[HISS] hexagonal Mn4NiC2As (P-6m2): magnetic moment = 2.0 μB per atom
[AM05] tetragonal UCuAs2 (P4/nmm): calculated band gap = 0.0 eV
[HSE06] tetragonal Pb4SnSTe4 (I4/mmm), -1.6% strain applied along the [001] axis: lattice constant a = 4.539 Å, lattice constant c = 31.34 Å, density = 7.663 g/cm³, mean distance to the nearest neighbour = 3.065 Å, shortest distance from Sn to its first shell of neighbours = 3.078 Å, longest distance from Sn to its first shell of neighbours = 3.210 Å
[r2SCAN+D3(BJ)] trigonal W2VS5Te (P3m1), at the lattice parameters of W2ZrS5Te: mean distance to the nearest neighbour = 2.460 Å, mean distance from the V site to its 6 nearest neighbours = 2.410 Å
[LAK] orthorhombic WAu3 (Pmmn), +1.5% strain applied along the [010] axis: density of states within about 0.2 eV of the Fermi level = 1.005 states/eV per atom
[r2SCAN] trigonal TaTi5C4 (P3m1): calculated band gap = 0.0 eV
[BEEF-vdW] tetragonal tungsten carbide (P4/nmm): reflectance at 589 nm = 63.53 %, refractive index at 589 nm = 2.162, extinction coefficient at 589 nm = 3.703, refractive index at 193 nm = 2.610, extinction coefficient at 193 nm = 2.305
[PET-OMat-S (machine-learned potential)] tetragonal ScTiMn2 (P4/mmm): elastic constant C44 = 50.60 GPa, Poisson's ratio (Hill average) = 0.296, longitudinal speed of sound in a polycrystal = 5.511 km/s, transverse speed of sound in a polycrystal = 2.967 km/s, elastic Debye temperature = 398.0 K
[PBEsol+SOC] trigonal W2HfS2Se2Te2 (P3m1): calculated band gap = 0.0 eV
[PET-OMat-S (machine-learned potential)] monoclinic CrPd2 (P2_1/m), (001) biaxial strain, ε = -1.2%: energy relative to the unstrained cell = 2.433 meV/atom, mean in-plane stress, positive in tension = -2.278 GPa
[BEEF-vdW] orthorhombic NbRuCoPt (Pmmm), +3% (001) biaxial strain, out-of-plane dimension fixed: calculated band gap = 0.0 eV
[PBEsol] cubic Zr12In2BiAs (Fm-3): formation energy = -0.3 eV per atom
[r2SCAN] hexagonal ZrNi7 (P-6m2): volume = 12 Å³ per atom
[HSE06] orthorhombic Ta4IrRhCo2 (Amm2), at the lattice parameters of Zr4IrRhCo2: calculated band gap = 0.0 eV
[r2SCAN] wurtzite gallium phosphide, strained +3% in shear between [1-100] and [0001]: hole mass (harmonic mean over directions) = 0.306 m_e, energy relative to the unstrained cell = 2.691 meV/atom, shear stress = 1.414 GPa; vs lab value: unstrained GaP (sphalerite, F-43m): hole mass = 0.67 m_e
[rev-vdW-DF2] triclinic AlBrI2 (P-1): volume = 39 Å³ per atom
[r2SCAN] Ag2Al2SeS3 (C2/m), on the lattice of In2Al2SeS3: calculated band gap = 2.4 eV
[r2SCAN] rhombohedral Al6BAs7 (R3m), (0001) biaxial strain, ε = +1.5%: electron effective mass = 0.11 electron masses
[HSE06] tetragonal Co4PtAl5 (P4/mmm), (001) biaxial strain, ε = +1.6%: calculated band gap = 0.0 eV
[vdW-DF3-opt2] tetragonal Sr3Tl (P4/mmm): mean Fermi velocity = 3.136 10⁵ m/s
[r2SCAN] monoclinic Ga5NPAs3 (Cm): volume = 20 Å³ per atom
[HSE06] tetragonal Ti5Mo4Ir (P4/mmm): density of states within about 0.2 eV of the Fermi level = 1.059 states/eV per atom
[LDA] HfRuNiSi2 (Cccm): formation energy = -0.8 eV per atom
[PBEsol] tetragonal SmCoSi (P4/nmm), under 6 GPa pressure: lattice constant a = 3.816 Å, lattice constant c = 6.768 Å, density = 7.997 g/cm³, mean distance to the nearest neighbour = 2.478 Å, shortest distance from Si to its first shell of neighbours = 2.251 Å, longest distance from Si to its first shell of neighbours = 2.251 Å; vs lab value: SmCoSi (P4/nmm) at ambient pressure: a = 4.01, c = 6.776 Å